* Al2 N1 P1 in No. 160, under 7.5 GPa pressure: r²SCAN0 calculated direct gap Eg,dir 1.293 eV
* chalcopyrite CdSiAs2 in I-42d, +2% biaxial strain in the (100) plane: HISS calculated direct gap Eg,dir 1.828 eV, strain energy per atom 6.425 meV atom⁻¹, direction-averaged in-plane stress σip (positive for tension) 2.139 GPa [measured: unstrained CdSiAs2 (chalcopyrite, I-42d): band gap = 1.55 eV (298 K, direct)]
* cubic AlP: HSE06 calculated direct gap Eg,dir 4.160 eV [measured: smallest direct gap = 3.62 eV (experimental value from Madelung's handbook)]
* GaAl2NP2 in Cm: HSE06 calculated direct gap Eg,dir 1.212 eV, hole effective mass (harmonic mean over directions) 0.458 m₀
* Mg2 O3 Zn1 in No. 71: MS-PBEl calculated direct gap Eg,dir 1.904 eV
* As2 B3 Sb1 in No. 119, under 2.5 GPa pressure: PBEsol calculated direct gap Eg,dir 0.780 eV
* In2AlAs2Sb in Imm2: B3PW91 calculated direct gap Eg,dir 0.929 eV
* ordered Sc0.25Ga0.5Al0.25N in No. 38: evGW0@r²SCAN calculated direct gap Eg,dir 4.190 eV
* ordered BiSeI0.5Br0.5 in No. 6, uniaxial strain ∥ [001]: +2.4%, transverse dimensions constant: DD-r²SCANH calculated direct gap Eg,dir 2.567 eV
* Cu2 Ge1 Se3 Te1 Zn1 in No. 8, same cell size and shape as Cu2CdGeSe3Te: HSE06 (remark: doubtful) calculated direct gap Eg,dir 0.558 eV
* ordered GaAs0.5Sb0.5 in No. 8, ε_[100] = +3%, uniaxial: HSE06 calculated direct gap Eg,dir 0.548 eV [measured: unstrained GaAs0.5Sb0.5 (alloy, F-43m): band gap = 0.81 eV]
* GaAl2N3 in Imm2, at 3 GPa: r2SCAN calculated direct gap Eg,dir 3.939 eV [measured: GaAl2N3 (alloy, P63mc): band gap = 4.87 eV (film, optical transmittance and reflectance)]
* B2 Ge1 Mg1 O6 in No. 148: r2SCAN calculated direct gap Eg,dir 5.530 eV
* Al1 Ba2 Nb1 O6 in No. 47, same cell size and shape as Pb2AlNbO6: PBEsol calculated direct gap Eg,dir 0.663 eV
* C2 Li2 Mg1 O6 in No. 166: GW (G₀W₀@PBEsol) calculated direct gap Eg,dir 6.592 eV
* Bi2 Cs2 O5 in No. 1, uniaxial strain ∥ [100]: -2.25%, transverse dimensions constant: evGW0@r²SCAN calculated direct gap Eg,dir 3.858 eV
* Br4 Na1 Tl3 in No. 65, ε_[010] = +1%, uniaxial: HSE06 calculated direct gap Eg,dir 2.791 eV
* Cs1 Li1 Na1 P1 in No. 160: HSE06 calculated direct gap Eg,dir 0.754 eV
* Cu2 S3 Sn1 in No. 44, (001)-plane biaxial strain: -1%: HISS (remark: doubtful) calculated direct gap Eg,dir 1.187 eV
* ordered Rb0.5K0.5ZnSb in No. 164: vdW-DF3-opt2 calculated direct gap Eg,dir 0.402 eV
* ordered NaCd0.5Zn1.5Al0.5Ga0.5Se4 in No. 1, same cell size and shape as Na2CdZn3AlGaS8: PBEsol calculated direct gap Eg,dir 1.545 eV
* Ga2 S1 Se1 Te2 Zn1 in No. 1, (100)-plane biaxial strain: -1%: r2SCAN calculated direct gap Eg,dir 1.756 eV
* Cs1 H1 O1 in No. 36, +3% (001) biaxial strain, out-of-plane dimension fixed: HSE06 (remark: doubtful: the cell isn't fully relaxed) calculated direct gap Eg,dir 5.028 eV, strain energy per atom 2.472 meV atom⁻¹, direction-averaged in-plane stress σip (positive for tension) 0.649 GPa
* InAlAsSb in P-4m2: PBEsol calculated direct gap Eg,dir 0.169 eV
* Hf2 S1 Se5 Zr1 in No. 8, (001)-plane biaxial strain: +2%: r2SCAN calculated direct gap Eg,dir 1.633 eV
* Cl5 Cs4 Tl1 in No. 79, ε_[100] = +2.4%, uniaxial: N12-SX calculated direct gap Eg,dir 5.295 eV
* Bi1 Li2 Rb4 Sb1 in No. 38, ε_[001] = +3%, uniaxial: evGW0@PBEsol calculated direct gap Eg,dir 1.365 eV
* ordered Mg0.5Zn0.5KF3 in No. 225: DD-PBE0 calculated direct gap Eg,dir 11.76 eV
* YSeF in P63mc: WC calculated direct gap Eg,dir 2.670 eV
* Cd1 O6 Sn2 Sr1 in No. 146: B3PW91 calculated direct gap Eg,dir 3.194 eV
* CaO3 in Aea2, +1.5% biaxial strain in the (001) plane: HSE06 calculated direct gap Eg,dir 4.634 eV
* I1 Na1 Pb1 Se1 in No. 160: PBE0 calculated direct gap Eg,dir 3.414 eV